First-principles data

r2SCAN meta-GGA gives orthorhombic Mg2BeO3 in Cmc2_1 a volume of 8.8 Å3/atom.

r2SCAN meta-GGA gives rhombohedral HoTi2Al in R-3m a volume of 20.5 Å3/atom.

r2SCAN meta-GGA gives monoclinic CaScCF in C2/m a volume of 15.1 Å3/atom.

r2SCAN meta-GGA predicts that monoclinic Mg2Ga2O3 in P2/m has a volume of 11.4 Å3/atom.

r2SCAN meta-GGA gives monoclinic AgNbO3 in C2/c a volume of 15.8 Å3/atom. As measured, AgNbO3 (Pbcm) has a volume of 12.15 Å³/atom (292 K, diffraction).

r2SCAN+U gives triclinic LiCrB2O5(OH) in P-1 a volume of 7.5 Å3/atom.

r2SCAN+rVV10 gives rhombohedral CrNbRuSe6 in R3m a volume of 21.2 Å3/atom.

r2SCAN meta-GGA predicts that triclinic Bi3TaO8 in P-1 has a volume of 14.4 Å3/atom.

r2SCAN meta-GGA gives trigonal Ge3MoN3 in P-3m1 a volume of 13.4 Å3/atom.

r2SCAN meta-GGA predicts that cubic HfPdAuAl in F-43m (NM calculation) has a volume of 17.0 Å3/atom.

r2SCAN meta-GGA gives monoclinic PdRuO2 in P2_1/m a volume of 11.7 Å3/atom.

r2SCAN+rVV10 gives hexagonal Ti2Ni4P3 in P-62m a volume of 12.0 Å3/atom.

r2SCAN+U gives triclinic HfW4O12 in P-1 a volume of 12.5 Å3/atom.

r2SCAN meta-GGA predicts that SrZnGa2S5 in R-3c has a volume of 22.7 Å3/atom.

DFT (PBEsol) predicts that Y2MoFe3 in P63/mmc has a volume of 16.0 Å3/atom.

r2SCAN meta-GGA gives CoIn2AlO6 in Amm2 a volume of 11.2 Å3/atom.